When CuMg6Ni11O18 (No. 1) is calculated with r²SCAN+U, the volume is 9.2 Å³ per atom.

When Ga8SbAs7 (Pmn21) is calculated with DFT-r2SCAN, the volume is 23.5 Å³ per atom.

Measurements on ScN (Fm-3m) find a volume of 10.94 Å³/atom (diffraction). When rock-salt ScN (No. 225) is calculated with DFT-r2SCAN, the volume is 11.4 Å³ per atom.

In the lab, Te2O5 (P21) shows a volume of 13.85 Å³/atom (diffraction). When Te2O5 (No. 4) is calculated with DFT-HSE06, the volume is 14.4 Å³ per atom.

When Sr4W3O13 (No. 2) is calculated with DFT-HSE06, the volume is 15.7 Å³ per atom.

We ran DFT-r2SCAN on CaAgN (I4/mmm) and found that its volume is 18.4 Å³ per atom.

When Ca2Nb3Ge4 (No. 92) is calculated with DFT-r2SCAN, the volume is 19.2 Å³ per atom.

When NaMn2FeO6 (No. 12) is calculated with r²SCAN+U, the volume is 12.3 Å³ per atom.

We ran HSEsol on La12AgBiMg5Pt5O36 (No. 2) and found that its volume is 12.6 Å³ per atom.

When KLa7Pt2Rh2Te6 (No. 164) is calculated with r²SCAN+rVV10, the volume is 30.5 Å³ per atom.

We ran r²SCANh on Sr16Ca7AlVW7O48 (No. 1) and found that its volume is 13.5 Å³ per atom.

We ran DFT-r2SCAN on Sc2Rh3Bi2 (No. 139) and found that its volume is 20.1 Å³ per atom.

We ran DFT-r2SCAN on TaWCoPb (I4/mmm) and found that its volume is 19.1 Å³ per atom.

When Ti3RuO8 (No. 71) is calculated with DFT-r2SCAN, the volume is 10.5 Å³ per atom.

We ran DFT-r2SCAN on SrCoAl4 (Cmcm) and found that its volume is 18.6 Å³ per atom.

We ran DFT-r2SCAN on La6Cu5Sb8 (No. 17) and found that its volume is 25.3 Å³ per atom.

When La47MgNi15C (Cm) is calculated with DFT-r2SCAN, the volume is 30.1 Å³ per atom.

We ran r²SCAN+rVV10 on RbHfON (R3m) and found that its volume is 15.3 Å³ per atom.

Experiment gives CuAlBr4 (P-42c) a volume of 29.04 Å³/atom (293 K, diffraction). We ran r²SCAN+rVV10 on CuAlBr4 (No. 62) and found that its volume is 28.0 Å³ per atom.

When AlVO3 (No. 148) is calculated with DFT-r2SCAN, the volume is 9.3 Å³ per atom.

When CaZnC4 (P6/mmm) is calculated with r²SCAN+rVV10, the volume is 14.0 Å³ per atom.

We ran DFT-HSE06 on SrZn2O3 (No. 71) and found that its volume is 12.4 Å³ per atom.

We ran DFT-HSE06 on TlCaPb2SnV3O12 (No. 2) and found that its volume is 17.2 Å³ per atom.

When RbHoCdSe3 (No. 63) is calculated with r²SCAN+rVV10, the volume is 29.1 Å³ per atom.

When RbCuZrTeSe2 (No. 63) is calculated with r²SCAN+rVV10, the volume is 27.6 Å³ per atom.

Experimentally, LiMgVO4 (Cmcm) has a volume of 10.80 Å³/atom (293 K, diffraction). We ran PBE0 on LiMgVO4 (No. 82) and found that its volume is 13.1 Å³ per atom.

We ran r²SCAN+rVV10 on Bi2Cr3O12 (C2/c) and found that its volume is 13.2 Å³ per atom.

When Ba2TiO4 (P21/c) is measured, the volume is 17.65 Å³/atom (diffraction). When orthorhombic Ba2TiO4 (No. 62) is calculated with DFT-HSE06, the volume is 17.8 Å³ per atom.

We ran r²SCAN+rVV10 on Rb2SnTe5 (No. 140) and found that its volume is 36.5 Å³ per atom.

When Zr2V2C3 (C2/m) is calculated with DFT-r2SCAN, the volume is 12.4 Å³ per atom.

When NiAsSe (P213) is measured, the volume is 16.66 Å³/atom (diffraction). We ran r²SCAN+rVV10 on NiAsSe (No. 31) and found that its volume is 16.9 Å³ per atom.

When ZrSn2Se4 (No. 62) is calculated with rev-vdW-DF2, the volume is 26.8 Å³ per atom.